First-principles data

* W2MoO9 in Cmmm, -1.5% uniaxial strain along [001]: DFT-PBE unit-cell edge length a 5.420 Å, b lattice parameter 16.26 Å, c-axis lattice parameter 3.771 Å, ρ 6.073 g cm⁻³, average nearest-neighbor distance 1.899 Å, shortest O nearest-neighbour distance 1.885 Å
* trigonal Ge5Si in P3m1, at 1 GPa: Tersoff (force field) (remark: without LO-TO splitting) highest Γ-point phonon frequency 432 1/cm
* hexagonal HfTiN2 in P-6m2: PET-OMAD-S (machine-learned potential) elastic stiffness c44 120.8 GPa, polycrystalline Poisson's ratio ν (Hill average) 0.245, longitudinal sound speed in the polycrystalline material 6.583 km/s, transverse sound velocity v_t of the polycrystalline aggregate 3.828 km/s, θ_D from elastic constants 580.4 K
* CoNiSi4 in R-3m, +2% biaxial strain in the (0001) plane: vdW-DF-cx cell volume per atom 13.3 Å³/atom
* tetragonal NaSb in P4/mmm, -1% biaxial strain in the (001) plane: WC D(E) averaged from about 0.2 eV below to about 0.2 eV above E_F 0.290 states/eV per atom, average band velocity magnitude at E_F 11.96 10⁵ m/s
* layered LiCoO2, +0.5% uniaxial strain along [0001]: DFT-PBE unit-cell edge length a 2.846 Å, c-axis lattice parameter 14.08 Å, ρ 4.938 g cm⁻³, average nearest-neighbor distance 1.978 Å, shortest Li nearest-neighbour distance 2.112 Å, longest Li bond length in the first coordination shell 2.112 Å; vs lab value: unstrained LiCoO2 (O3 layered alpha-NaFeO2 type, R-3m): a = 2.817, c = 14.065 Å (295 K, hexagonal setting, powder neutron diffraction); unstrained LiCoO2 (layered rhombohedral, R-3m): density 5.05 g/cm³
* ilmenite CdSnO3 in R-3, +1.5% uniaxial strain along [0001]: DFT (LDA) (remark: doubtful) m_h* (harmonic average over directions) 2.377 m0
* monoclinic Sb2FeNiS2 in Pm: DFT-PBE (remark: doubtful) cell volume per atom 17.6 Å³/atom
* orthorhombic TiC3O8 in Cmmm: DFT-PBEsol (remark: doubtful) E_form -0.32 eV atom⁻¹
* tetragonal Zr3Nb3C2N4 in P4mm: PET-MAD-S 1.6 (machine-learned potential) E_form -1.40 eV atom⁻¹
* trigonal Ga2AlAsSb2 in P3m1: PBE+D3 calculated direct band gap 0.223 eV
* RuCo2NiSi8 in R3m, +2.25% biaxial strain in the (0001) plane, other dimensions held: PET-OMat-S (machine-learned potential) E(ε) − E(0) 12.14 meV atom⁻¹, average in-plane stress (tensile positive) 6.544 GPa
* orthorhombic Bi2WO6 in Cmce: rev-vdW-DF2 (remark: doubtful) m_h* (harmonic average over directions) 1.918 m0
* hexagonal LiC in P63/mmc: DFT-PBEsol cell volume per atom 11.0 Å³/atom; vs lab value: LiC (Immm): volume 11.99 Å³/atom (diffraction)
* hexagonal Ru5Ni in P-6m2, on the lattice of Ru5Rh: DFT-PBEsol average nearest-neighbor distance 2.625 Å, ⟨d_NN⟩ (Ni site, 12-fold coordination) 2.651 Å
* cubic Mo4GaS8 in F-43m: DFT-PBEsol magnetic moment per atom 0.05 μB/atom